La2Co3 [Cmce, #64], biaxial ε_∥ = +1%, (001) plane | DFT-PBE | density of states N(E) averaged over approximately E_F ± 0.2 eV: 0.955 states/eV per atom | spin polarisation in the vicinity of the Fermi level: -27.43 % | max. atomic spin moment m_s: 0.869 μ_B | E_strain: 0.336 meV per atom | mean biaxial stress (tension positive): 0.306 GPa; vs expt.: unstrained La2Co3 (Cmce): ordered moment = 0.35 μB (powder, for Co, neutron diffraction)
WMoS2Se2 [P3m1, #156] | SCAN | calculated bandgap: 0.7 eV; vs expt.: WMoS2Se2 (alloy, P63/mmc): optical gap = 1.74 eV (nanostructure, UV-Vis absorbance)
EuGeN2 [P3m1], on the lattice of EuSnN2 | DFT-PBE | magnetic moment: 1.7 μ_B/atom
ZrTa6C7 [R-3m], -0.75% biaxial strain in the (0001) plane | PET-OMat-S (machine-learned potential) | E_strain: 2.162 meV per atom | mean biaxial stress (tension positive): -4.077 GPa
ThGa2 [I41/amd, #141] | DFT-r2SCAN | unit cell dimension a: 4.268 Å | c-axis length: 14.61 Å | calculated density: 9.271 g/cm³ | average nearest-neighbor distance: 2.704 Å | minimum first-shell distance around Th: 3.237 Å | distance from Th to its farthest first-shell neighbor: 3.255 Å; vs expt.: a = 4.247, c = 14.701 Å (diffraction)
CuFe [P-6m2], on the lattice of NiFe | DFT-PBE | calculated bandgap: 0.0 eV
CuAl [R-3m] | DFT-PBE | cell volume per atom: 14 Å^3/atom; vs expt.: CuAl (C2/m): volume = 14.03 Å³/atom (diffraction)
Ga2AlPSb2 [P3m1] | PET-MAD-S 1.6 (machine-learned potential) | K_0: 56 GPa
Ti6C5N [C2/m, #12] | PET-OMat-S (machine-learned potential) | formation energy: -1.0 eV atom⁻¹
MgSiO3 [R3c, #161], uniaxial strain ∥ [1-100]: -0.8% | PBE+D3(BJ) | E_strain: 0.711 meV per atom | longitudinal stress in uniaxial tension (+) or compression (−): -3.323 GPa
Mg2HfGeO6 [R3] | DFT-PBE | formation energy: -2.6 eV atom⁻¹
Mo4AlC3 [P63/mmc, #194], uniaxial strain ∥ [11-20]: +3%, transverse dimensions constant | DFT-PBEsol | density of states N(E) averaged over approximately E_F ± 0.4 eV: 0.627 states/eV per atom | E_strain: 9.912 meV per atom | longitudinal stress in uniaxial tension (+) or compression (−): 9.512 GPa
Ba2SrTi3O9 [Amm2], +1.6% biaxial strain in the (001) plane, other dimensions held | DFT-PBEsol | average nearest-neighbor distance: 2.068 Å | minimum first-shell distance around Ti: 1.863 Å | distance from Ti to its farthest first-shell neighbor: 2.163 Å
IrNiCu4Ga4 [P4mm, #99] | DFT-PBE (remark: doubtful: the k-mesh, or the interpolation on it, may be too coarse) | density of states N(E) averaged over approximately E_F ± 0.2 eV: 0.417 states/eV per atom
Mg2Zn3O5 [Imm2], -0.75% biaxial strain in the (001) plane | DFT-PBEsol | calculated bandgap: 1.5 eV; vs expt.: Zn0.6Mg0.4O (alloy, wurtzite, P63mc): optical gap = 4.35 eV (film, 298 K, direct-gap plot, excitonic edge, barrier layer, optical transmittance)
MgTa2O6 [P42/mnm, #136] | SevenNet-0 (machine-learned potential) | cell volume per atom: 12 Å^3/atom; vs expt.: volume = 11.38 Å³/atom (diffraction)